Simulation summary

## In2Ga3AlP6 (Cm)
PET-OMat-S (machine-learned potential) results
K0: 69 GPa

## YNbO4 (yttrium niobium oxide) (P-4m2, no. 115)
DFT (PBEsol) results
remark: doubtful
electron effective mass: 0.60 mₑ

## VSe2 (vanadium selenide) (R3m, no. 160)
PBE+D3(BJ) results
net spin moment: 0.28 μB per atom

## ordered Ge1.5Si0.5C (P3m1, no. 156)
GFN1-xTB (tight binding) results
remark: without LO-TO splitting
ω_max(Γ): 689 cm⁻¹

## SrGa2TiO6 (strontium gallium titanium oxide) (R32, no. 155)
LAK results
electron effective mass: 1.15 mₑ

## Cs4CdNi3F12 (cesium cadmium nickel fluoride) (R-3m, no. 166), +2.4% biaxial strain in the (0001) plane
r2SCAN meta-GGA results
cell parameter a: 6.353 angstrom
c-axis lattice parameter: 29.46 angstrom
crystal density: 5.071 g/cc
nearest-neighbor distance averaged over all atoms: 2.251 angstrom
shortest Cd–neighbor distance in the first coordination shell: 2.276 angstrom
longest center-to-vertex distance in the Cd coordination polyhedron: 2.276 angstrom
lab value: unstrained Cs4CdNi3F12 (R-3m): a = 6.21, c = 30 Å (diffraction)

## MnCoB2 (manganese cobalt boride) (Pmn2_1, no. 31), -0.8% uniaxial strain along [100]
DFT (PBE) results
net spin moment: 0.49 μB per atom
lab value: unstrained Co0.5Mn0.5B (alloy, Pnma): saturation moment per atom 0.4245 μB (VSM)

## As1 Cl1 Ta1 (R3m, no. 160)
PBE+D3(BJ) results
density of states within about 0.2 eV of the Fermi energy: 0.456 states/eV per atom